First-principles data

Calculations on CuInSi2O6 in R3 with DFT-HSE06 (remark: doubtful: it includes the strain energy of another functional's geometry) yield a ΔHf of -2.09 eV per atom. Calculations on FeIr2Ge in Fm-3m with DFT-r2SCAN yield a lattice constant a of 6.059 angstrom, a mass density of 15.32 g/cc and an average nearest-neighbor distance of 2.624 angstrom. With DFT-PBEsol, we obtain for FeV7 in I4/mmm, #139 a softest optical mode frequency at q = 0 (negative if unstable) of 158.9 cm⁻¹. With DFT-HSE06, we obtain for WC in P4/nmm, #129 (remark: doubtful: it includes the strain energy of another functional's geometry) a ΔHf of 0.31 eV per atom. In the lab, WC (P-6m2) shows a formation enthalpy of -40.166 kJ/mol, or -0.20815 eV/atom (298 K). With DFT-HSE06, we obtain for 3C-AlN (under 9 GPa pressure) a theoretical Eg of 4.62 eV. Experiment gives AlN (zincblende, F-43m) at ambient pressure a band gap of 5.34 eV. Calculations on TaRuCo2 in P4/mmm with DFT-PBEsol (remark: without LO-TO splitting) yield a highest phonon wavenumber at q = 0 (without LO–TO splitting) of 242 cm⁻¹. Calculations on Al6PtCu3Ru2 in P4/mmm, #123 with MN15-L yield a near-Fermi-level density of states (DOS, window half-width ≈ 0.4 eV) of 0.257 states/eV per atom. Calculations on Ni4Cu3Co in P4/mmm, #123 with DFT-PBEsol yield a near-Fermi-level density of states (DOS, window half-width ≈ 0.2 eV) of 1.006 states/eV per atom, a spin polarisation near the Fermi level of -37.53 % and a maximum atom-resolved spin moment of 1.752 Bohr magnetons. Calculations on Sn3Si2 in R-3m (-1% biaxial strain in the (0001) plane) with SCAN yield a near-Fermi-level density of states (DOS, window half-width ≈ 0.2 eV) of 0.055 states/eV per atom. Calculations on NiFe2B2 in P4/mbm, #127 with DFT-HSE06 yield a theoretical Eg of 0.00 eV. Calculations on ZrSe3 in Cmcm, #63 (-1% equibiaxial strain in (010)) with HSE06+D3(BJ) yield a theoretical Eg of 0.91 eV. Experimentally, unstrained ZrSe3 (P21/m) has a band gap of 1.1 eV (single crystal, 295 K, optical absorption). With DFT-PBEsol, we obtain for Ti2Sr2Sb2OF2 in I4/mmm, #139 (+0.75% equibiaxial strain in (001)) a softest optical mode frequency at q = 0 (negative if unstable) of 77.28 cm⁻¹. With DFT-PBEsol, we obtain for Al2LuLaO6 in P4/mmm, #123 (remark: without LO-TO splitting) a highest phonon wavenumber at q = 0 (without LO–TO splitting) of 789 cm⁻¹. Calculations on Al3Pd4La2Si in P-4m2, #115 ((100) plane strained biaxially by +2.4%, remaining dimensions unchanged) with DFT-HSE06 yield a theoretical Eg of 0.00 eV. Calculations on Mn3PdPt2 in P3m1, #156 with r2SCAN+rVV10 (remark: not the ground state) yield a total magnetic moment per atom of 2.15 μB/atom. With rev-vdW-DF2, we obtain for RuW6Ta in P4/mmm, #123 a near-Fermi-level density of states (DOS, window half-width ≈ 0.2 eV) of 0.709 states/eV per atom. With DFT-HSE06, we obtain for Ni2TiSi6 in P-3m1, #164 (-2% equibiaxial strain in (0001)) a theoretical Eg of 0.00 eV. Calculations on Ni7Pd2Fe2Mn in Pmm2, #25 (+3% equibiaxial strain in (001)) with DFT-r2SCAN yield a total magnetic moment per atom of 1.31 μB/atom. With PET-MAD-S 1.6 (machine-learned potential), we obtain for In6PAs5 in R3, #146 (remark: without LO-TO splitting) a highest phonon wavenumber at q = 0 (without LO–TO splitting) of 298 cm⁻¹. Calculations on Ru2MoZr3Si3 in Amm2, #38 with DFT-r2SCAN (remark: doubtful: the average over energy may be far from the value at the Fermi level itself, and can even change the other way) yield a near-Fermi-level density of states (DOS, window half-width ≈ 0.2 eV) of 0.323 states/eV per atom. Calculations on Cd3ZnS4 in R-3m with DFT-PBEsol yield a volume per atom of 18.7 Å³ per atom. Calculations on AlLiSe2 in Aem2, #39 with DFT-HSE06 yield a ΔHf of -1.19 eV per atom. Calculations on CsNaZn2P2 in P4mm with DFT-PBEsol yield a volume per atom of 23.4 Å³ per atom. With TASK, we obtain for BiAs2Te3 in P-3m1, #164 a theoretical Eg of 0.00 eV. Calculations on GaNiZr4 in P4/mcc, #124 (under 6 GPa pressure) with PBEsol+DMFT yield a largest long-lived d-shell local moment in the paramagnetic state of 0.031 Bohr magnetons, a maximum instantaneous local moment of a d shell of 1.039 Bohr magnetons and a quasi-particle mass in units of the bare band mass of 1.017. With AM05, we obtain for SrKAs in P4/nmm, #129 a direction-averaged hole mass mh (harmonic mean) of 0.884 m_e. Calculations on Ag2ZnC2O6 in P-3, #147 with MGGAC (remark: doubtful) yield a direction-averaged hole mass mh (harmonic mean) of 2.141 m_e. Calculations on FePdSe4 in C2/m (spins 120° spiral) with DFT-HSE06 yield a total magnetic moment per atom of 0.00 μB/atom. With PBEsol+DMFT, we obtain for Sn2NiLa in Cmcm, #63 (+1.6% equibiaxial strain in (001)) a largest long-lived d-shell local moment in the paramagnetic state of 0.065 Bohr magnetons, a maximum instantaneous local moment of a d shell of 0.957 Bohr magnetons and a quasi-particle mass in units of the bare band mass of 1.137. With DFT-r2SCAN, we obtain for SnMg4Te4Se in Cm, #8 an electron effective mass m* of 0.84 m_e. Calculations on Ge2MnSe4 in C2/m (spins parallel) with optB86b-vdW yield a total magnetic moment per atom of 0.38 μB/atom. Calculations on Nb5Ba2O9 in P4/mmm, #123 (+2% equibiaxial strain in (001)) with DFT-HSE06 yield a theoretical Eg of 0.00 eV.